According to LDA, Ru2FeAl (Fm-3m) (-0.8% biaxial strain in the (110) plane) (remark: not the ground state) has an electronic density of states near the Fermi level (within about 0.2 eV) of 0.778 states/eV per atom, a mean magnitude of the group velocity on the Fermi surface of 3.043 10⁵ m/s, a degree of spin polarisation around EF of 38.81 %, a highest spin moment of any atom of 2.451 Bohr magnetons, a MAE (positive for easy axis) of -0.007 meV/atom and a K_MCA (> 0 for an easy axis) of -0.090 MJ/m³.

At the LDA level, uranium cobalt phosphide (UCoP₂) (P4/nmm) (+3% strain along [001], no Poisson relaxation) shows an electronic density of states near the Fermi level (within about 0.2 eV) of 1.775 states/eV per atom, a degree of spin polarisation around EF of 43.77 % and a highest spin moment of any atom of 1.030 Bohr magnetons.

According to r2SCAN, chromium bismuth oxide (CrBiO₃) (Pm3̄m) (keeping the TiBiO₃ lattice) has an electronic density of states near the Fermi level (within about 0.2 eV) of 0.065 states/eV per atom, a degree of spin polarisation around EF of 87.01 % and a highest spin moment of any atom of 2.495 Bohr magnetons. In the lab, unstrained CrBiO3 (C2/c) shows an ordered moment of 2.55 μB (for Cr, by neutron diffraction).

At the LAK level, Sc₂ZnGeO₆ (P4/mmm) shows an electronic density of states near the Fermi level (within about 0.2 eV) of 0.144 states/eV per atom.

According to r2SCAN+SOC, the Pt-Co compound PtCo₃ (Pm3̄m) has an electronic density of states near the Fermi level (within about 0.2 eV) of 0.807 states/eV per atom, a highest spin moment of any atom of 2.037 Bohr magnetons and a max. abs. orbital moment on a single atom of 0.073 Bohr magnetons.

At the r2SCAN level, zirconium molybdenum silicide (Zr₅MoSi₄) (P4/m) shows an electronic density of states near the Fermi level (within about 0.2 eV) of 0.450 states/eV per atom.

According to HSE06, strontium lanthanum platinum phosphide (SrLaPt₂P₂) (P3̄m1) (under biaxial strain of -2% in the (0001) plane) has an electronic density of states near the Fermi level (within about 0.2 eV) of 0.181 states/eV per atom.

According to SOGGA, the Sc-Zr-V-Bi compound Sc₃Zr₃VBi₂ (P6̄2m) has an electronic density of states near the Fermi level (within about 0.2 eV) of 0.973 states/eV per atom.